Simulation summary

Compound, Space group, System, experiment, Functional, Volume [Å³ per atom]
In3GaN3As, Pm, -, -, PET-MAD-S 1.6 (machine-learned potential), 17.1
rhodium, -, at 3 GPa, Rh (Fm-3m) at ambient pressure: volume 13.75 Å³/atom (diffraction), MEAM (force field), 13.6
YInN2, R-3m, -, -, SCAN, 13.6
Hg2P3Cl, C2/c, uniaxial [100] strain of +1.6%, -, DFT-PBEsol, 21.7